Simulation summary

[DFT (r2SCAN)] In3Ga2AlP6 (space group Cm, No. 8): calculated smallest valence-to-conduction band gap at the same k-point = 1.404 eV
[DFT (PBEsol)] RuIrCuAg (space group P4mm) (remark: without LO-TO splitting): highest phonon wavenumber at q = 0 (without LO–TO splitting) = 254 cm⁻¹
[DFT (LDA)] SnPb2Si3Ge6 (space group P31m) (remark: without LO-TO splitting): highest phonon wavenumber at q = 0 (without LO–TO splitting) = 354 cm⁻¹
[DFT (r2SCAN)] BaAl2HfO6 (space group P4/mmm, No. 123), at 7.5 GPa: relative volume change = -3.304 %
[MACE-MPA-0 (machine-learned potential)] PbHg4SeTe4 (space group R3m, No. 160): average volume per atom = 37.9 A^3/atom
[RPBE] C14 Laves phase TiFe2 (remark: doubtful): average DOS within approximately ±0.4 eV of the Fermi level = 1.035 states/eV per atom, spin polarization P close to the Fermi level = -11.07 %, maximum atom-resolved spin moment = 1.928 μB [lab value: ordered moment 1.4 μB (for Fe, the largest, on the 6h site, at 4 K)]
[DFT (PBE)] SnSi3CGe3 (space group Cm, No. 8), +1.5% uniaxial strain along [010]: first-shell Sn bond distance (max.) = 2.260 Å, average transverse strain = -0.295 %
[DFT (PBEsol)] MgZnO2 (space group Pm), +2% biaxial strain in the (010) plane, other dimensions held: electron band mass = 0.25 m_0
[PET-OMAD-S (machine-learned potential)] kyanite (Al2SiO5), at 4.5 GPa: average volume per atom = 9.0 A^3/atom [lab value: Al2SiO5 (P-1) at ambient pressure: volume 9.19 Å³/atom (diffraction)]
[DFT (PBE)] Al4ZrC4 (space group P-3m1, No. 164), -1% uniaxial strain along [1-100]: average DOS within approximately ±0.4 eV of the Fermi level = 0.120 states/eV per atom, strain energy = 1.106 meV per atom, uniaxial normal stress (compression negative) = -2.986 GPa
[PET-OMAD-S (machine-learned potential)] Cu2O (space group Pn-3m, No. 224) (remark: without LO-TO splitting): highest phonon wavenumber at q = 0 (without LO–TO splitting) = 653 cm⁻¹ [lab value: highest zone-centre phonon 605 cm⁻¹ (cuprite, single crystal, infrared reflectance with Kramers-Kronig transformation)]
[PET-OMat-S (machine-learned potential)] LiMg6MnO8 (space group P4/mmm, No. 123), -2% biaxial strain in the (100) plane: strain energy = 7.063 meV per atom, average in-plane stress (tensile positive) = -6.244 GPa